compound; space group; system; method; result; lab value
tetragonal WSi2; I4/mmm; (103) surface; DFT (PBEsol); surface energy 2.67 J/m^2; -
AgPSe; Pnma; -; r2SCAN+rVV10; net spin moment 0.00 μB/atom; -
Ca7Au3; Pbca; -; DFT (r2SCAN); "shear modulus 11 GPa; Young's modulus (Y) 29 GPa"; -
Mn10Sn3Si3; P-62m; -; DFT (r2SCAN); B0 102 GPa; -
Ca3Ni4Ge4; Immm; (121) slab, non-spin-polarized; DFT (r2SCAN); surface energy 0.89 J/m^2; -
Os3Ir; Fm-3m; -; DFT (r2SCAN); net spin moment 0.14 μB/atom; -
HfGeS3; Pnma; (103) slab; r2SCAN+rVV10; surface energy 0.22 J/m^2; -
Sr2Cu2HfSe5; C2/m; -; r2SCAN+rVV10; "calculated density 6.34 g cm⁻³; decomposition energy ΔEd (compound minus competing phases) 4 meV per atom; energy of cohesion 4.70 eV/atom"; -
hexagonal Mg3BN3; -; -; hybrid DFT (HSE06); theoretical band-gap energy 2.56 eV; -
BiCdS2Br; C2/m; -; r2SCAN+rVV10; volume per atom 24.8 A^3/atom; volume 24.94 Å³/atom (293 K, diffraction)
CaGe2O5; Pbam; -; hybrid DFT (HSE06); theoretical direct band gap 4.88 eV; -
Pb3TiO5; P21; Sn incorporated on the Ti sublattice (Sn_Ti); the study of a defect (r2SCAN, against HSE06's band edges, with one trapped carrier's self-interaction removed); defect formation energy (DFE) with EF at the center of the band gap, under defect-favoring growth conditions 0.82 eV; -
ZrMoO4; P2/c; neutral O monovacancy (V_O), in the oxygen-rich limit; DFT (r2SCAN); energy of formation 5.61 eV; -
DyRhSi; Pnma; (102) surface; DFT (r2SCAN); surface energy 1.55 J/m^2; -
Sr2La2O5; Cmce; -; DFT (r2SCAN); "elongation of the Wulff shape 1.02; flatness of the equilibrium crystal shape 1.053; fraction of the Wulff shape covered by the predominant {hkl} family 26 %; Wulff-shape surface energy Σγ_hkl A_hkl/ΣA_hkl 0.99 J/m^2; ΔEf (5 nm particle) -3.184 eV/atom; equilibrium crystal shape (ECS) sphericity Ψ 0.95"; -
Cu2HfTe3; C2/m; -; HSE06 with spin-orbit coupling; "offset of the lowest direct bandgap above the fundamental bandgap (HSE06 hybrid functional with spin–orbit interaction) 0.27 eV; HSE06 energy gap without minus with spin-orbit interaction 0.14 eV"; -